Computed values

- CsCl-type LaMg: DFT-PBEsol (remark: doubtful) electron-phonon coupling constant λ 0.514
- AlB2N2P (P3m1): DFT-PBEsol lowest optical phonon at the zone centre (negative if imaginary) 162.0 cm⁻¹
- MnP-type PdSi (Pnma): WC density of states within about 0.2 eV of the Fermi level 0.238 states/eV per atom
- Al (Fm-3m), +0.75% biaxial strain in the (001) plane: PET-MAD-S 1.6 (machine-learned potential) volume 16.0 Å³ per atom; vs lab value: unstrained Al (Fm-3m): volume = 16.60 Å³/atom (diffraction)
- ZnSiN2 (P3m1), ε_biax = +2% in the (10-10) plane, all other strains zero: DFT-PBE calculated band gap 0.40 eV
- wurtzite CdSe (P63mc): PET-OMAD-S (machine-learned potential) volume 28.2 Å³ per atom; vs lab value: volume = 28.05 Å³/atom (diffraction)
- hcp Y (P63/mmc), +1% biaxial strain in the (0001) plane: DFT-r2SCAN (remark: without LO-TO splitting) highest zone-center phonon 160 cm⁻¹
- β-Li3Sb, +1.6% [110] uniaxial strain: MACE-MPA-0 (machine-learned potential) volume 17.8 Å³ per atom; vs lab value: unstrained Li3Sb (Fm-3m): volume = 17.75 Å³/atom (diffraction)
- CaSr (P4/mmm): PET-OMAD-S (machine-learned potential) volume 45.9 Å³ per atom
- Al2NiMo (Fm-3m): DFT-r2SCAN density of states within about 0.2 eV of the Fermi level 0.794 states/eV per atom, mean Fermi velocity 4.116 10⁵ m/s
- Si2GeSn (Fmm2): DFT-r2SCAN longest distance from Si to its first shell of neighbours 2.626 Å
- cubic Laves phase Al2Lu (Fd-3m): DFT-r2SCAN electron-phonon coupling constant λ 0.354, electrons' mean free path at 300 K 7.869 nm
- fcc Ag: DFT-r2SCAN elastic Debye temperature 218.8 K; vs lab value: Debye temperature = 214 K (from elastic constants, from experimental elastic constants)
- Pt2Ge3 (P-3m1): DFT (LDA) volume 17.1 Å³ per atom
- TaP (Fdd2): DFT-PBEsol volume 15.5 Å³ per atom
- CdI2-type ZnH2O2: r2SCAN+D3(BJ) (remark: doubtful) hole mass (harmonic mean over directions) 1.246 m_e
- NaNCO (R3m), ε_biax = +1.5% in the (0001) plane, all other strains zero: DFT-r2SCAN hole mass (harmonic mean over directions) 2.424 m_e, energy relative to the unstrained cell 0.706 meV/atom, mean in-plane stress, positive in tension 0.802 GPa
- ScLiS2 (R-3m), +1.5% [1-100] uniaxial strain: PET-MAD-S 1.6 (machine-learned potential) volume 18.1 Å³ per atom
- AlSb (F-43m): PET-OMat-S (machine-learned potential) volume 30.2 Å³ per atom; vs lab value: volume = 28.86 Å³/atom (diffraction)
- AlB2-type HfB2: LAK density of states within about 0.4 eV of the Fermi level 0.084 states/eV per atom
- β-SiC, -2.4% [110] uniaxial strain: DFT-PBEsol electron effective mass 0.29 electron masses; vs lab value: unstrained SiC (zincblende, F-43m): electron mass = 0.31 m_e
- zincblende GaAs: DFT-PBEsol mean lattice thermal conductivity at 300 K 36.28 W/(m K), mean lattice thermal conductivity at 300 K with a single isotope of each element 37.02 W/(m K); vs lab value: thermal conductivity = 0.46 W/(cm K) (high resistivity)
- Zn2BeS3 (P3m1), +1% equibiaxial strain in (10-10): B3LYP calculated band gap 4.36 eV
- Zn2STe (P3m1), +3% equibiaxial strain in (0001): HSE06@PBE calculated smallest direct gap 1.086 eV